{"compound": "trigonal Rb2W3O9(TeO3)", "space_group": "P31c, #159", "method": "r²SCAN", "remark": "without LO-TO splitting", "highest optical phonon frequency at Γ [cm⁻¹]": 972}
{"compound": "hexagonal SrCdOS", "space_group": "P6_3mc, #186", "method": "r²SCAN", "remark": "without LO-TO splitting", "highest optical phonon frequency at Γ [cm⁻¹]": 540}
{"compound": "NaBa2AgO4", "space_group": "P4/mmm", "method": "r²SCAN", "remark": "without LO-TO splitting", "highest optical phonon frequency at Γ [cm⁻¹]": 558}
{"compound": "orthorhombic C4H6ClLiN2", "space_group": "Pca2_1, #29", "method": "r2SCAN+rVV10", "remark": "without LO-TO splitting", "highest optical phonon frequency at Γ [cm⁻¹]": 3127}
{"compound": "tetragonal LaFeGe3", "space_group": "I4mm, #107", "method": "r²SCAN", "remark": "without LO-TO splitting", "highest optical phonon frequency at Γ [cm⁻¹]": 286}
{"compound": "monoclinic BiCrSe3", "space_group": "P2_1/m, #11", "method": "r2SCAN+rVV10", "remark": "without LO-TO splitting", "highest optical phonon frequency at Γ [cm⁻¹]": 257}
{"compound": "PdAuF5", "space_group": "P-1", "method": "r²SCAN", "remark": "without LO-TO splitting", "highest optical phonon frequency at Γ [cm⁻¹]": 569}
{"compound": "SiO2", "space_group": "Fd-3m", "method": "r²SCAN", "remark": "has imaginary modes; without LO-TO splitting", "highest optical phonon frequency at Γ [cm⁻¹]": 1215, "observed": "SiO2 (rutile (stishovite), P42/mnm): highest zone-centre phonon 967 cm⁻¹ (Raman scattering)"}
{"compound": "monoclinic SrMnTaO5", "space_group": "C2/c, #15", "method": "r2SCAN+U", "remark": "has imaginary modes; without LO-TO splitting", "highest optical phonon frequency at Γ [cm⁻¹]": 890}
{"compound": "monoclinic AgAs2O6", "space_group": "C2/m, #12", "method": "r²SCAN", "remark": "has imaginary modes; without LO-TO splitting", "highest optical phonon frequency at Γ [cm⁻¹]": 745}
{"compound": "trigonal CaMn2Bi2", "space_group": "P-3m1, #164", "method": "r2SCAN+rVV10", "remark": "without LO-TO splitting", "highest optical phonon frequency at Γ [cm⁻¹]": 195}
{"compound": "tetragonal PrCoSi", "space_group": "P4/nmm, #129", "method": "r2SCAN+rVV10", "remark": "without LO-TO splitting", "highest optical phonon frequency at Γ [cm⁻¹]": 358}
{"compound": "rhombohedral CoMnCr2O6", "space_group": "R3, #146", "method": "r2SCAN+U", "remark": "without LO-TO splitting", "highest optical phonon frequency at Γ [cm⁻¹]": 656}
{"compound": "rhombohedral NaBa3TaS6", "space_group": "R-3c, #167", "method": "r2SCAN+rVV10", "remark": "without LO-TO splitting", "highest optical phonon frequency at Γ [cm⁻¹]": 374}
{"compound": "triclinic NbVF6", "space_group": "P-1, #2", "method": "r2SCAN+U", "remark": "without LO-TO splitting", "highest optical phonon frequency at Γ [cm⁻¹]": 567}
{"compound": "tetragonal Li2RhF6", "space_group": "P4_2/mnm, #136", "method": "PBEsol+U", "remark": "has imaginary modes; without LO-TO splitting", "highest optical phonon frequency at Γ [cm⁻¹]": 641}
{"compound": "Ca2SnO4", "space_group": "Pccn", "method": "r²SCAN", "remark": "has imaginary modes; without LO-TO splitting", "highest optical phonon frequency at Γ [cm⁻¹]": 767}
{"compound": "hexagonal Ca3As2P", "space_group": "P-62m, #189", "method": "r2SCAN+rVV10", "remark": "without LO-TO splitting", "highest optical phonon frequency at Γ [cm⁻¹]": 411}
{"compound": "GeVMoO6", "space_group": "Pc", "method": "r2SCAN+U", "remark": "without LO-TO splitting", "highest optical phonon frequency at Γ [cm⁻¹]": 790}
{"compound": "HgZnO2", "space_group": "R-3m", "method": "r²SCAN", "remark": "without LO-TO splitting", "highest optical phonon frequency at Γ [cm⁻¹]": 658}
{"compound": "orthorhombic SiSe2", "method": "r2SCAN+rVV10", "remark": "without LO-TO splitting", "highest optical phonon frequency at Γ [cm⁻¹]": 505, "observed": "highest zone-centre phonon 515 cm⁻¹ (bulk chain structure of edge-sharing tetrahedra, Raman)"}
{"compound": "monoclinic InGaTiF6", "space_group": "C2, #5", "method": "r2SCAN+U+rVV10", "remark": "has imaginary modes; without LO-TO splitting", "highest optical phonon frequency at Γ [cm⁻¹]": 596}
{"compound": "CoTeO3", "space_group": "Pnma", "method": "r2SCAN+U", "remark": "without LO-TO splitting", "highest optical phonon frequency at Γ [cm⁻¹]": 701}
{"compound": "Zr5Te6", "space_group": "P-3m1", "method": "r2SCAN+rVV10", "remark": "without LO-TO splitting", "highest optical phonon frequency at Γ [cm⁻¹]": 221}